Formula; Space group; Case; experiment; Method; Remark; Workfunction [eV]
TaSi₂; I4/mmm; (001) face, 12.3 Å thick film; TaSi2 (P6422): work function = 4.75 eV; BLYP; -; 3.81
Bi3Se4; R-3m; sheet, 2 layers; -; PBE+D4; -; 4.54
L12 Zn₃Ti; -; (111) face, 11.1 Å thick film; -; PBE; -; 3.83
O1-TiLiS₂; -; (10-10) face, 5.9 Å thick film; -; PBEsol; -; 4.70
KFe2As2; I4/mmm; (101) surface, 7.1 Å film; -; RPBE; -; 3.86
Mo₂Nb; Fmmm; (100) face, 7.9 Å thick film; -; PBEsol; -; 4.07
FeB; I4₁/amd; (110) face, 5.1 Å thick film; FeB (Pnma): work function = 3.6 eV; r2SCAN; doubtful; 5.14
TaSe₂; P6₃/mmc; 2D slab, 4-layer slab; TaSe2 (P63/mmc): work function = 5.5 eV (film, 4 layers, in-situ ultraviolet photoemission); PBE+D3(BJ); -; 5.41
CrMo₃N₄; P-3m1; (10-10) face, 9.7 Å thick film; -; PBEsol; doubtful; 4.82
In₄Te₃; R-3m; (10-11) face, 3.7 Å thick film; -; PBEsol; -; 4.43
WGeSi; C2/m; (001) face, 18.3 Å thick film; -; WC; -; 4.80
ZnZr₂; -; (100) slab, ~8 Å thick; -; PBE; -; 3.47
YbGePI; R3m; 2D slab, 3-layer slab; -; rev-vdW-DF2; doubtful; 5.67
TaN; P6₃/mmc; (10-10) face, 10.0 Å thick film; TaN (phase not stated): work function = 4.3 eV (film, approximate, gate metal); PBE; -; 4.29
AgLi; -; (110) slab, ~11 Å thick, outermost Li replaced by Mn; -; PBEsol; -; 4.07
ordered MgSn₀.₅Si₀.₅N₂; I-4; (100) face, 7.1 Å thick film; -; PBEsol; -; 5.42
W; -; (111) film, about 7 Å thick; -; revPBE; -; 4.14
BiSbSTe₂; -; neutral antimony-on-tellurium antisite defect (next to 2 Bi and 1 Sb) in a sheet, 20 atoms per supercell; -; HSE06; doubtful; 5.35
rock-salt LaSe; -; (001) face, 12.2 Å thick film; -; BLYP; -; 1.97
Ta₂W; Fmmm; (010) face, 9.2 Å thick film; -; PBEsol; -; 4.91
MoSeTe; Pnma; sheet, 1 layer; -; r2SCAN+rVV10; -; 4.74
ordered Hf₀.₅Ti₀.₅Si; Pmc2₁; (010) face, 10.2 Å thick film; -; PBEsol; -; 3.99
W3Ge2Si4; Fmm2; (100) surface, 4.6 Å film; -; r2SCAN; -; 4.77
NaCl-type ScSb; -; (001) face, 5.9 Å thick film; -; PBE; doubtful; 4.19
TiZrN; Cmmm; (100) face, 10.4 Å thick film; -; PBEsol; -; 3.63
Al₂Mg; P-3m1; (11-20) face, 7.4 Å thick film; -; vdW-DF-C09; -; 3.37
In₅Ag₂; C2/m; (100) face, 5.0 Å thick film; -; r2SCAN; -; 4.12
Pt₂Nb; Immm; (010) face, 9.9 Å thick film; -; PBE; -; 4.72
LuGa3; -; (111) film, about 10 Å thick; -; PBE; -; 4.05
CuAl3; P-3m1; (10-10) surface, 4.8 Å film; -; PBE; -; 4.23
CrSi; P213; (001) surface, 4.5 Å film; CrSi (P213): work function = 3.47 eV (298 K); PBE; doubtful; 4.58
ordered Sn₀.₅Ge₀.₅; P6₃/mmc; (11-20) face, 4.1 Å thick film; -; r2SCAN; -; 4.74